First-principles data

Compound & Symmetry & Case & Functional & Remark & Result & experimental value \\
\hline
NbRu$_5$Si$_4$(101) surface & P4/mmm & 8.6-Å-thick slab & DFT-HSE06 & doubtful & DOS near E$_F$ (about ±0.2 eV) 0.314 states/eV per atom & - \\
HfNb$_2$Si$_2$(100) surface & P4/mbm & 10.2-Å-thick slab & DFT-r2SCAN & - & DOS near E$_F$ (about ±0.2 eV) 0.701 states/eV per atom & - \\
RuFeIrSi & F-43m & (110) surface, 8.3 Å film & vdW-DF-cx & - & DOS near E$_F$ (about ±0.2 eV) 0.850 states/eV per atom; spin polarization ratio near the Fermi energy -1.07 %; maximum local spin moment 3.183 μB & - \\
CrGa$_2$Sb$_2$(010) surface & Ibam & 17.5-Å-thick slab & DFT-PBEsol & - & DOS near E$_F$ (about ±0.2 eV) 0.176 states/eV per atom; spin polarization ratio near the Fermi energy 27.98 %; maximum local spin moment 1.984 μB & - \\
Ti$_6$PtGe$_2$ & P-62m & - & DFT-PBEsol & - & DOS near E$_F$ (about ±0.2 eV) 0.911 states/eV per atom; Voigt–Reuss–Hill shear modulus 69.57 GPa; VRH Young's modulus 180.4 GPa; C$_{11}$ 248.1 GPa; C$_{12}$ 102.8 GPa; C$_{13}$ 117.4 GPa & - \\
WMoIrAg(010) surface & Pmm2 & 20.2-Å-thick slab & r2SCAN+SOC & - & DOS near E$_F$ (about ±0.2 eV) 0.739 states/eV per atom & - \\
BaRuZnP(100) surface & P4/nmm & 7.9-Å-thick slab & DFT-PBEsol & - & DOS near E$_F$ (about ±0.2 eV) 0.547 states/eV per atom & - \\
Y$_2$CoZn & P4/mmm & - & DFT-r2SCAN & - & DOS near E$_F$ (about ±0.2 eV) 0.597 states/eV per atom; mean Fermi speed 4.336 10⁵ m/s; spin polarization ratio near the Fermi energy -1.33 %; maximum local spin moment 1.433 μB & - \\
Hf$_3$P(010) surface & Cmcm & 15.4-Å-thick slab & DFT-r2SCAN & - & DOS near E$_F$ (about ±0.2 eV) 0.811 states/eV per atom & - \\
CsCl-type CaPd(110) surface & Pm-3m & 12.3-Å-thick slab & DFT-HSE06 & doubtful & DOS near E$_F$ (about ±0.2 eV) 0.327 states/eV per atom & - \\
Ca$_2$LaAu$_2$ & - & (101) surface slab, ~8 Å thick, indexed on the ordered crystal's axes & DFT-r2SCAN & - & DOS near E$_F$ (about ±0.2 eV) 0.818 states/eV per atom & - \\
Sr2NiCu3Si2 & P3m1 & (11-20) surface, 6.1 Å film & HSE03 & - & DOS near E$_F$ (about ±0.2 eV) 0.546 states/eV per atom & - \\
AgBrCl & Cm & freestanding sheet, 2 monolayers & HSE06+D3(BJ) & - & DOS near E$_F$ (about ±0.2 eV) 0.592 states/eV per atom & - \\
SrCaAu$_2$Zn$_2$(11-20) surface & P-3m1 & 6.8-Å-thick slab & DFT-HSE06 & doubtful & DOS near E$_F$ (about ±0.2 eV) 0.515 states/eV per atom & - \\
CaMgPt$_2$Al$_2$(10-10) surface & P-3m1 & 15.2-Å-thick slab & MS-B86bl & doubtful & DOS near E$_F$ (about ±0.2 eV) 0.445 states/eV per atom & - \\
Nb$_5$Al(010) surface & Cmmm & 13.6-Å-thick slab & DFT-HSE06 & - & DOS near E$_F$ (about ±0.2 eV) 0.724 states/eV per atom & - \\
Ta$_2$NbWC$_2$(11-20) surface & P3m1 & 7.7-Å-thick slab & r2SCAN+SOC & - & DOS near E$_F$ (about ±0.2 eV) 0.623 states/eV per atom & - \\
In$_5$N$_2$AsSb$_2$ & Cm & - & r2SCAN+SOC & - & DOS near E$_F$ (about ±0.2 eV) 0.107 states/eV per atom & - \\
MgPt$_2$In & I4/mmm & - & DFT (LDA) & - & DOS near E$_F$ (about ±0.2 eV) 0.271 states/eV per atom; mean Fermi speed 9.269 10⁵ m/s & - \\
WRu2Ga & P4/mmm & (110) surface, 8.4 Å film & DFT (LDA) & - & DOS near E$_F$ (about ±0.2 eV) 0.757 states/eV per atom & - \\
Zr$_3$NbPd$_2$(110) surface & P4/mmm & 9.5-Å-thick slab & DFT-PBEsol & - & DOS near E$_F$ (about ±0.2 eV) 1.355 states/eV per atom & - \\
CrB-type scandium monosilicide(100) surface & - & 7.9-Å-thick slab & DFT-PBEsol & - & DOS near E$_F$ (about ±0.2 eV) 0.962 states/eV per atom & - \\
PdAu3 & P63/mmc & - & AM05 & - & DOS near E$_F$ (about ±0.2 eV) 0.313 states/eV per atom & - \\
Fe$_3$CoNi$_3$(11-20) surface & R3m & 4.9-Å-thick slab & DFT-PBEsol & - & DOS near E$_F$ (about ±0.2 eV) 1.191 states/eV per atom; spin polarization ratio near the Fermi energy -63.31 %; maximum local spin moment 2.936 μB & - \\
Nb$_3$IrPt$_2$(101) surface & P4/mmm & 5.5-Å-thick slab & BLYP & - & DOS near E$_F$ (about ±0.2 eV) 1.093 states/eV per atom & - \\
UCu$_2$Si$_2$ & I4/mmm & - & DFT-PBEsol & - & DOS near E$_F$ (about ±0.2 eV) 1.376 states/eV per atom; spin polarization ratio near the Fermi energy 72.34 %; maximum local spin moment 1.900 μB & ordered moment 2 μB (for U, neutron powder diffraction) \\
V$_4$AgGaC$_2$(11-20) surface & P-6m2 & 7.2-Å-thick slab & DFT-r2SCAN & - & DOS near E$_F$ (about ±0.2 eV) 0.733 states/eV per atom & - \\
monoclinic VTe2 & C2/m & sheet, 2 layers & HSE03 & - & DOS near E$_F$ (about ±0.2 eV) 0.275 states/eV per atom; spin polarization ratio near the Fermi energy -18.89 %; maximum local spin moment 2.077 μB & - \\
Fe$_3$AlGe(10-11) surface & R-3m & 12.6-Å-thick slab & DFT-HSE06 & - & DOS near E$_F$ (about ±0.2 eV) 0.362 states/eV per atom; spin polarization ratio near the Fermi energy -7.08 %; maximum local spin moment 2.860 μB & - \\
ZnAl & P4/nmm & (100) surface, 4.2 Å film & optB88-vdW & - & DOS near E$_F$ (about ±0.2 eV) 0.516 states/eV per atom & - \\
TiIn$_3$(100) surface & I4/mmm & 4.2-Å-thick slab & DFT (LDA) & doubtful & DOS near E$_F$ (about ±0.2 eV) 1.119 states/eV per atom & - \\
Hg$_2$NbF$_6$ & P-31m & - & DFT-HSE06 & - & DOS near E$_F$ (about ±0.2 eV) 0.058 states/eV per atom & - \\